When strontium zirconium manganese oxide (Sr2ZrMnO6) [No. 123] is calculated with PBE (remark: not the ground state), the formation energy is -2.74 eV per atom. We ran PET-OMat-S (machine-learned potential) on Zr2NbCN2 [No. 71] and found that its incompressibility is 249 GPa. We ran r2SCAN on In2PAs [P3m1] and found that its calculated lowest direct bandgap is 0.672 eV. When cubic VSrO3 (in the ferromagnetic phase) is calculated with PW91 (remark: doubtful), the total magnetic moment per atom is 0.07 Bohr magnetons per atom. We ran PBEsol on indium gallium aluminum phosphide (InGaAlP3) [No. 156] (biaxially strained by +1% in the (0001) plane) and found that its unit cell dimension a is 3.992 Å, its cell parameter along the c axis is 9.673 Å, its density ρ is 3.788 g/cc, its avg. NN distance rNN is 2.393 Å, its minimum distance from Al to its nearest neighbors is 2.353 Å and its longest Al–neighbour distance in the first coordination sphere is 2.415 Å. We ran r2SCAN on V2SbTe2 [No. 194] and found that its density of states N(E) averaged over approximately EF ± 0.2 eV is 0.526 states/eV per atom, its spin polarization ratio near the Fermi energy is 76.86 % and its largest local spin magnetic moment μ_spin is 1.776 Bohr magnetons. We ran PBE on indium vanadium nitride (In3V3N8) [No. 174] (biaxially strained by -2.4% in the (0001) plane) and found that its volume per atom is 14.8 Å3/atom. When AgCuFeO2 [Pnma] is calculated with PBE+U, the total magnetic moment per atom is 0.00 Bohr magnetons per atom. We ran PBE+D3(BJ) on molybdenum rhenium sulfide (Mo3ReS8) [No. 44] (under uniaxial strain of +2.4% in the [100] direction, other dimensions fixed) (remark: doubtful) and found that its density of states N(E) averaged over approximately EF ± 0.4 eV is 0.266 states/eV per atom. When lead hafnium tin oxide (Pb2HfSnO6) [No. 123] is calculated with PBE, the volume per atom is 14.2 Å3/atom. Measurements on HgS (F-43m) find an optical gap of 0.54 eV (film, absorption edge from transmission and reflection). We ran PW91 on mercury sulfide (HgS) [No. 216] (with the lattice vectors of HgSe) and found that its calculated energy gap is 0.00 eV. We ran PBEsol on lutetium gold germanide (LuAuGe) [No. 186] and found that its formation energy is -0.81 eV per atom. We ran PET-MAD-S 1.6 (machine-learned potential) on MgGePBi [R3m] (at 8 GPa) and found that its volume per atom is 22.6 Å3/atom. We ran MACE-MPA-0+D3(BJ) (machine-learned potential) on KRbAu2O4 [Amm2] (remark: doubtful: it relaxed to a cell whose proportions differ from the given one's by over 8%) and found that its minimum optical phonon frequency ω_min at the Γ point (imaginary modes negative) is 64.06 cm⁻¹. When MgCdSe2 [P3m1] is calculated with mBJ, the calculated energy gap is 2.54 eV. We ran PET-OMat-S (machine-learned potential) on the Ru-Ir-Co compound RuIrCo [No. 156] (under uniaxial strain of -1% in the [11-20] direction) and found that its strain-induced change in total energy is 1.777 meV/atom and its uniaxial tensile stress (negative in compression) is -4.408 GPa. Experimentally, unstrained Cu3Pd (Pm-3m) has a volume of 12.56 Å³/atom (diffraction). We ran MEAM (force field) on L12 Cu3Pd [No. 221] (biaxially strained by -1% in the (001) plane) and found that its volume per atom is 12.0 Å3/atom. When silver lanthanum oxide (AgLaO2) [No. 166] is calculated with PBE (remark: doubtful), the directionally averaged hole effective mass (harmonic mean) is 0.961 m_0. In experiments on ZnS2 (Pa-3), the band gap is 2.7 eV. When zinc sulfide (ZnS2) [No. 205] is calculated with PBEsol, the calculated energy gap is 1.30 eV. We ran LAK on a freestanding sheet of aluminum selenide (AlSe) and found that its calculated energy gap is 2.04 eV. As measured, MoN (phase not stated) has a density of 9180 kg/m³. We ran PBE on molybdenum nitride (MoN) [No. 194] and found that its unit cell dimension a is 2.860 Å, its cell parameter along the c axis is 11.41 Å, its density ρ is 9.034 g/cc, its avg. NN distance rNN is 2.166 Å, its minimum distance from N to its nearest neighbors is 2.150 Å and its longest N–neighbour distance in the first coordination sphere is 2.215 Å. We ran r2SCAN on MoHf2CN2 [No. 156] (biaxially strained by -1% in the (0001) plane) and found that its calculated energy gap is 0.00 eV. When ScMn2Sb2 [P-3m1] (+2.4% biaxial strain in the (0001) plane) is calculated with r2SCAN, the density of states N(E) averaged over approximately EF ± 0.2 eV is 0.608 states/eV per atom and the largest local spin magnetic moment μ_spin is 3.889 Bohr magnetons. We ran PBEsol on lead zirconium niobium oxide (Pb3ZrNb2O9) [No. 123] (biaxially strained by +2% in the (001) plane) and found that its density of states N(E) averaged over approximately EF ± 0.4 eV is 0.315 states/eV per atom, its strain-induced change in total energy is 11.65 meV/atom and its average in-plane normal stress (+ tensile, − compressive) is 6.936 GPa. In experiments on TiBaO3 (tetragonal, P4mm), the band gap is 3.2 eV. We ran GLLB-SC on orthorhombic perovskite TiBaO3 and found that its calculated energy gap is 4.14 eV. We ran PBE on Cd2Sc2InGaO8 [C2/m] (-1% biaxial strain in the (010) plane) and found that its unit cell dimension a is 10.88 Å, its unit-cell parameter b is 6.482 Å, its cell parameter along the c axis is 6.335 Å, its density ρ is 5.642 g/cc, its avg. NN distance rNN is 2.099 Å and its minimum distance from O to its nearest neighbors is 2.043 Å. When tin cadmium zinc oxide (Sn2CdZnO4) [No. 6] is calculated with PBE, the formation energy is -1.16 eV per atom. In the lab, CaSi (Cmcm) shows a volume of 24.22 Å³/atom (diffraction). When calcium silicide (CaSi) [No. 194] is calculated with PBE+D3(BJ), the volume per atom is 24.0 Å3/atom. We ran r2SCAN on tin titanium tantalum oxide (Sn2TiTaO6) [No. 25] (biaxially strained by -1% in the (001) plane) and found that its density of states N(E) averaged over approximately EF ± 0.2 eV is 0.266 states/eV per atom, its strain-induced change in total energy is 1.709 meV/atom and its average in-plane normal stress (+ tensile, − compressive) is -1.916 GPa. When AlScSi2O7 [No. 5] (biaxially strained by -0.75% in the (100) plane) is calculated with SevenNet-l3i5 (machine-learned potential), the volume per atom is 10.6 Å3/atom. When scandium indium gallium selenide (Sc2InGaSe6) [No. 146] (biaxially strained by +3% in the (0001) plane) is calculated with SevenNet-0 (machine-learned potential), the strain-induced change in total energy is 11.93 meV/atom and the average in-plane normal stress (+ tensile, − compressive) is 2.526 GPa. When scandium indium nitride (Sc6InN7) [No. 71] (under uniaxial strain of -4.5% in the [010] direction, other dimensions fixed) is calculated with PET-MAD-S 1.6 (machine-learned potential), the strain-induced change in total energy is 33.98 meV/atom and the uniaxial tensile stress (negative in compression) is -22.97 GPa.